- ScGa3Al2P6 [P3m1, No. 156]: PET-MAD-S 1.6+D3(BJ) (machine-learned potential) (remark: without LO-TO splitting) highest phonon wavenumber at q = 0 (without LO–TO splitting) 463 cm⁻¹
- WSSe [P-3m1, No. 164]: PBE+D3(BJ) (remark: without LO-TO splitting) highest phonon wavenumber at q = 0 (without LO–TO splitting) 422 cm⁻¹ [experimental value: WSSe (Janus 2H-type monolayer, P3m1): highest zone-centre phonon 423 cm⁻¹ (monolayer, 10 K, Raman)]
- cadmium metagermanate [R-3c, No. 167], +2% biaxial strain in the (0001) plane: PBEsol (remark: without LO-TO splitting) highest phonon wavenumber at q = 0 (without LO–TO splitting) 680 cm⁻¹
- fluorite-type strontium dichloride [Fm-3m, No. 225], +2% biaxial strain in the (001) plane: PBEsol (remark: without LO-TO splitting) highest phonon wavenumber at q = 0 (without LO–TO splitting) 184 cm⁻¹
- CdAl2O4 [R3m]: MACE-MPA-0 (machine-learned potential) (remark: without LO-TO splitting) highest phonon wavenumber at q = 0 (without LO–TO splitting) 681 cm⁻¹
- YAl3N4 [Pm-3m]: PBEsol (remark: without LO-TO splitting) highest phonon wavenumber at q = 0 (without LO–TO splitting) 742 cm⁻¹
- tungsten(IV) sulfide [P63/mmc, No. 194], +2% uniaxial strain along [11-20], other dimensions held: LDA (remark: without LO-TO splitting) highest phonon wavenumber at q = 0 (without LO–TO splitting) 438 cm⁻¹ [experimental value: WS2 (P63/mmc): highest zone-centre phonon 438 cm⁻¹ (at 300 K, by infrared reflectance, on a pressed pellet)]
- AlB5As6 [Amm2, No. 38]: GFN1-xTB (tight binding) (remark: doubtful: it relaxed to a cell whose proportions differ from the given one's by over 8%; without LO-TO splitting) highest phonon wavenumber at q = 0 (without LO–TO splitting) 950 cm⁻¹
- Al6N5As [P3m1]: PET-OMat-S (machine-learned potential) (remark: without LO-TO splitting) highest phonon wavenumber at q = 0 (without LO–TO splitting) 811 cm⁻¹
- rocksalt indium mononitride [Fm-3m, No. 225]: MS2 (remark: without LO-TO splitting) highest phonon wavenumber at q = 0 (without LO–TO splitting) 269 cm⁻¹ [experimental value: InN (F-43m): highest zone-centre phonon 457 cm⁻¹ (film, Raman scattering)]
- BaFe2HfO6 [R3, No. 146]: SevenNet-l3i5 (machine-learned potential) (remark: without LO-TO splitting) highest phonon wavenumber at q = 0 (without LO–TO splitting) 644 cm⁻¹
- hexagonal graphite (carbon), -1.6% biaxial strain in the (0001) plane: GFN1-xTB (tight binding) (remark: without LO-TO splitting) highest phonon wavenumber at q = 0 (without LO–TO splitting) 1609 cm⁻¹ [experimental value: unstrained C (P63/mmc): highest zone-centre phonon 1338 cm⁻¹ (polycrystal, UV Raman)]
- AgIn2Bi [P4/mmm]: PET-OMat-S (machine-learned potential) (remark: without LO-TO splitting) highest phonon wavenumber at q = 0 (without LO–TO splitting) 86 cm⁻¹
- Al4Ge [R-3m]: MACE-MPA-0 (machine-learned potential) (remark: without LO-TO splitting) highest phonon wavenumber at q = 0 (without LO–TO splitting) 354 cm⁻¹
- SbGaNAs [Pmm2, No. 25]: MACE-MPA-0 (machine-learned potential) (remark: without LO-TO splitting) highest phonon wavenumber at q = 0 (without LO–TO splitting) 386 cm⁻¹
- ordered NiGe0.5Si0.5 [P4/mmm, No. 123]: MACE-MPA-0 (machine-learned potential) (remark: without LO-TO splitting) highest phonon wavenumber at q = 0 (without LO–TO splitting) 319 cm⁻¹
- ordered HgSe0.5Te0.5 [R3m, No. 160]: PBEsol (remark: without LO-TO splitting) highest phonon wavenumber at q = 0 (without LO–TO splitting) 160 cm⁻¹
- MgCo6Si6 [P6/mmm, No. 191]: SevenNet-l3i5 (machine-learned potential) (remark: without LO-TO splitting) highest phonon wavenumber at q = 0 (without LO–TO splitting) 481 cm⁻¹
- zincblende indium monoantimonide [F-43m, No. 216], +0.5% uniaxial strain along [111]: PBE+D3 (remark: without LO-TO splitting) highest phonon wavenumber at q = 0 (without LO–TO splitting) 170 cm⁻¹ [experimental value: unstrained InSb (zincblende, F-43m): highest zone-centre phonon 179.6 cm⁻¹ (300 K, polarized micro-Raman)]
- Cd5HgTe6 [P3m1, No. 156]: Stillinger-Weber (force field) (remark: without LO-TO splitting) highest phonon wavenumber at q = 0 (without LO–TO splitting) 203 cm⁻¹
- ordered Sn0.2Si0.8C [P3m1, No. 156], +0.5% biaxial strain in the (11-20) plane: MACE-MPA-0+D3(BJ) (machine-learned potential) (remark: without LO-TO splitting) highest phonon wavenumber at q = 0 (without LO–TO splitting) 836 cm⁻¹
- BiSbSeTe2 [R3m], at 1.5 GPa: PBE+D3(BJ) (remark: without LO-TO splitting) highest phonon wavenumber at q = 0 (without LO–TO splitting) 174 cm⁻¹
- Bi2Pd [I4/mmm]: r2SCAN+rVV10 (remark: without LO-TO splitting) highest phonon wavenumber at q = 0 (without LO–TO splitting) 101 cm⁻¹
- Sc3CdC [Pm-3m, No. 221]: PBEsol (remark: without LO-TO splitting) highest phonon wavenumber at q = 0 (without LO–TO splitting) 412 cm⁻¹